Computed values

formula  symmetry  case  method  remark  result  expt.
Fe$_2$RbCsF$_8$  No. 129  -  PBE+U  -  total magnetic moment per atom 0.00 Bohr magnetons per atom  -
ScInN2  C2/m  -  DFT-PBE  -  calculated direct band gap 1.497 eV  -
TiO2(B)  C2/m  -  DFT-PBEsol  -  a 12.17 Å; lattice parameter b 3.733 Å; unit-cell edge length c 6.535 Å; crystallographic density D$_x$ 3.737 g/cm³; avg. NN distance r$_{NN}$ 1.851 Å; β angle of the conventional unit cell 107.0 degrees  a = 12.197, b = 3.754, c = 6.535 Å (on the paper's own axes), density 3.73 g/cm³ (TiO2(B), monoclinic)
YGa3N4  P3m1  -  DFT-PBEsol  -  lowest q = 0 optical phonon frequency ν$_{opt}$ (minus sign if imaginary) 53.60 cm-1  -
Cu$_3$PS$_4$ (copper thiophosphate)  No. 4  -  rSCAN  doubtful: it includes the strain energy of another functional's geometry  total energy with respect to the Pmn21-ordered phase 134.2 meV atom⁻¹  -
anatase-type stannic oxide  -  -  GLLB-SC  -  calculated VBM–CBM gap 3.86 eV  SnO2 (rutile, P42/mnm): band gap 3.7 eV
In6P5As  Cm  -  GFN1-xTB (tight binding)  -  atomic volume 26.8 Å^3/atom  -
BiNaO$_2$  No. 99  at a pressure of 5 GPa  PET-MAD-S 1.6+D3(BJ) (machine-learned potential)  -  atomic volume 13.6 Å^3/atom  BiNaO2 (C2/c) at ambient pressure: volume 15.60 Å³/atom (diffraction)
half-Heusler ZrNiSn  F-43m  +2% biaxial strain in the (001) plane, other dimensions held  DFT (LDA)  -  lowest q = 0 optical phonon frequency ν$_{opt}$ (minus sign if imaginary) 185.6 cm-1  -
rhombohedral aluminium carbide  No. 166  -  HSE06+D3(BJ)  -  calculated VBM–CBM gap 2.19 eV  band gap 3.0 eV (approximate value)
NiCo$_3$  No. 194  -  DFT-r2SCAN  doubtful: it includes the strain energy of another functional's geometry  ΔE$_f$ -0.04 eV per atom  -
ordered In$_{0.25}$Al$_{0.75}$Sb  No. 25  (100) biaxial strain, ε = -1.5%  DFT-PBE  -  a 4.526 Å; lattice parameter b 8.822 Å; unit-cell edge length c 6.214 Å; crystallographic density D$_x$ 4.570 g/cm³; avg. NN distance r$_{NN}$ 2.691 Å; distance from indium to the closest atom in its first coordination shell 2.821 Å  -
Bi2RuTiO6  Pmm2  -  PET-OMat-S (machine-learned potential)  without LO-TO splitting  ω$_{max}$(Γ) 669 cm-1  -
CdPbSe$_2$  No. 156  -  PET-OMAD-S (machine-learned potential)  -  second-order elastic constant C$_{11}$ 47.38 GPa; second-order elastic constant C$_{12}$ 28.79 GPa; second-order elastic constant C$_{13}$ 30.68 GPa; second-order elastic constant C$_{33}$ 60.46 GPa; second-order elastic constant C$_{44}$ -15.67 GPa  -
Sn$_2$Ag$_3$Co$_3$  No. 160  spin-polarized, FM  DFT-PBE  -  total magnetic moment per atom 0.50 Bohr magnetons per atom  -
AlTlAs$_2$  No. 123  -  DFT-PBE  -  D(E) averaged from about 0.2 eV below to about 0.2 eV above E$_F$ 0.385 states/eV per atom  -